At the LDA level, A15 V₃Ir (remark: doubtful) shows a density of states within about 0.2 eV of the Fermi level of 0.738 states/eV per atom.
At the PBEsol level, Ce₂CuRuSi₂ [P-4m2, tetragonal] (remark: doubtful) shows a density of states within about 0.2 eV of the Fermi level of 2.323 states/eV per atom.
According to rev-vdW-DF2, Mg2Ge2Se3Te3 [Cm] (+2% biaxial strain in the (001) plane) has a density of states within about 0.2 eV of the Fermi level of 0.087 states/eV per atom, an energy relative to the unstrained cell of 1.176 meV/atom and a mean in-plane stress, positive in tension of 0.072 GPa.
According to r2SCAN, Y2Pd3ZnSi4 [P-4m2] (+1% biaxial strain in the (001) plane) has a density of states within about 0.2 eV of the Fermi level of 0.276 states/eV per atom, an energy relative to the unstrained cell of 1.230 meV/atom and a mean in-plane stress, positive in tension of 1.176 GPa.
According to r2SCAN, Sc₅Sb₄Te [Immm, orthorhombic] has a density of states within about 0.2 eV of the Fermi level of 0.254 states/eV per atom.
At the BEEF-vdW level, Cr4Mo3 [C2/m] (+2.25% biaxial strain in the (001) plane) shows a density of states within about 0.2 eV of the Fermi level of 0.806 states/eV per atom.
At the vdW-DF-cx level, PtPdHgIn [Pmmm, orthorhombic] shows a density of states within about 0.2 eV of the Fermi level of 0.434 states/eV per atom and a mean Fermi velocity of 6.850 10⁵ m/s.
According to HSE06, Fe₆GaIn [P4/mmm, tetragonal] (lattice parameters set to Fe₆GaAl values) (remark: doubtful: it relaxed to a cell whose proportions differ from the given one's by over 8%) has a density of states within about 0.2 eV of the Fermi level of 0.329 states/eV per atom, a spin polarisation near the Fermi level of -36.52 % and a largest spin moment on one atom of 3.040 μB.
According to HSE06, Y5CoHg4 [P4/mmm] has a density of states within about 0.2 eV of the Fermi level of 0.542 states/eV per atom, a spin polarisation near the Fermi level of 3.13 % and a largest spin moment on one atom of 1.802 μB.
According to optB88-vdW, MgTaCo₄Ga₂ [P4/mmm, tetragonal] (+2.25% [110] uniaxial strain) has a density of states within about 0.2 eV of the Fermi level of 0.656 states/eV per atom, a spin polarisation near the Fermi level of 27.68 % and a largest spin moment on one atom of 0.257 μB.
At the GAM level, K2MgCoH6 [P-3m1] shows a density of states within about 0.2 eV of the Fermi level of 0.334 states/eV per atom.
According to PBEsol, Cu₄CoAl₅ [P4/mmm, tetragonal] (lattice parameters set to Ir₄CoAl₅ values) has a density of states within about 0.2 eV of the Fermi level of 0.327 states/eV per atom, a spin polarisation near the Fermi level of -14.57 % and a largest spin moment on one atom of 0.502 μB.
At the PBEsol level, RuCo₇ [P-6m2, hexagonal] shows a density of states within about 0.2 eV of the Fermi level of 1.227 states/eV per atom, a spin polarisation near the Fermi level of -3.68 % and a largest spin moment on one atom of 1.742 μB.
According to PBEsol, CoNi₂PdGe₄ [Pm, monoclinic] (lattice parameters set to CoPt₂PdGe₄ values) has a density of states within about 0.2 eV of the Fermi level of 0.419 states/eV per atom.
At the MS2 level, tungsten monocarbide [P4/nmm, tetragonal] shows a density of states within about 0.2 eV of the Fermi level of 0.482 states/eV per atom and a mean Fermi velocity of 7.138 10⁵ m/s.
At the AM05 level, Ca₄RhSn₃ [Pmm2, orthorhombic] shows a density of states within about 0.2 eV of the Fermi level of 0.563 states/eV per atom.
At the PBEsol level, Sc₂Ti₂Ir₃ [R-3m, rhombohedral] (+3% [1-100] uniaxial strain) shows a density of states within about 0.2 eV of the Fermi level of 0.481 states/eV per atom, an energy relative to the unstrained cell of 8.015 meV/atom and a uniaxial stress, positive in tension of 5.085 GPa.
At the rSCAN level, HfPdNiAl [P-3m1] shows a density of states within about 0.2 eV of the Fermi level of 0.519 states/eV per atom.
According to PBEsol, SrMnInP [P4/nmm, tetragonal] has a density of states within about 0.2 eV of the Fermi level of 0.751 states/eV per atom, a spin polarisation near the Fermi level of -44.63 % and a largest spin moment on one atom of 0.950 μB.
At the TM level, TlPtPO6 [P312] (on the lattice of TlPtAsO6) shows a density of states within about 0.2 eV of the Fermi level of 0.160 states/eV per atom.
According to PBEsol, BaCu4As2 [R-3m] (+1.6% biaxial strain in the (0001) plane, other dimensions held) has a density of states within about 0.2 eV of the Fermi level of 0.250 states/eV per atom, an energy relative to the unstrained cell of 5.765 meV/atom and a mean in-plane stress, positive in tension of 3.370 GPa.
At the HISS level, HfTaSeTe₃ [Pm, monoclinic] (ε_biax = -1% in the (001) plane) shows a density of states within about 0.2 eV of the Fermi level of 0.355 states/eV per atom.
According to rev-vdW-DF2, TaSnS₄ [P-6m2, hexagonal] has a density of states within about 0.2 eV of the Fermi level of 0.540 states/eV per atom.
At the HSE06 level, Ba2CoLiN [P4/mmm] shows a density of states within about 0.2 eV of the Fermi level of 0.454 states/eV per atom, a shear modulus (Hill average) of 27.06 GPa, a Young's modulus (Hill average) of 68.45 GPa, an elastic constant C11 of 85.97 GPa, an elastic constant C12 of 12.85 GPa and an elastic constant C13 of 14.10 GPa.
According to r2SCAN, L21 FeCo₂Ge (-3% biaxial strain parallel to (110), zero out-of-plane strain) (remark: doubtful: the average over energy may be far from the value at the Fermi level itself, and can even change the other way) has a density of states within about 0.2 eV of the Fermi level of 0.224 states/eV per atom, a mean Fermi velocity of 7.093 10⁵ m/s and a spin polarisation near the Fermi level of 26.83 %.
According to LAK, WCo₂Zn [P4/mmm, tetragonal] (ε_biax = -0.8% in the (001) plane) has a density of states within about 0.2 eV of the Fermi level of 0.582 states/eV per atom and a mean Fermi velocity of 4.857 10⁵ m/s.
At the r2SCAN level, V₄W₅ [C2/m, monoclinic] shows a density of states within about 0.2 eV of the Fermi level of 0.731 states/eV per atom.
According to r2SCAN, Ca₃Y [P4/nmm, tetragonal] has a density of states within about 0.2 eV of the Fermi level of 1.272 states/eV per atom.
At the PBEsol level, Pd₇Pb [Fm-3m, cubic] (external pressure of 8 GPa) shows a density of states within about 0.2 eV of the Fermi level of 1.197 states/eV per atom.
At the PBEsol level, AlB2-type CrB2 [P6/mmm] shows a density of states within about 0.2 eV of the Fermi level of 0.866 states/eV per atom, a mean Fermi velocity of 2.629 10⁵ m/s, a spin polarisation near the Fermi level of 58.18 %, a shear modulus (Hill average) of 141.0 GPa, a Young's modulus (Hill average) of 357.3 GPa and an elastic constant C11 of 596.4 GPa. Experiment gives it a shear modulus of 175 GPa (single crystal, 300 K, rectangular parallelepiped resonance), a Young's modulus of 540 GPa and a C11 of 583.7 GPa (single crystal, 300 K, rectangular parallelepiped resonance).
At the r2SCAN-L level, KAg3S2 [R-3m] shows a density of states within about 0.2 eV of the Fermi level of 0.085 states/eV per atom.
At the PBEsol level, Y₂HgAl [P4/mmm, tetragonal] (lattice parameters set to Y₂ZnAl values) shows a density of states within about 0.2 eV of the Fermi level of 0.605 states/eV per atom, a mean Fermi velocity of 3.237 10⁵ m/s, a shear modulus (Hill average) of 38.29 GPa, a Young's modulus (Hill average) of 100.8 GPa, an elastic constant C11 of 115.6 GPa and an elastic constant C12 of 72.02 GPa.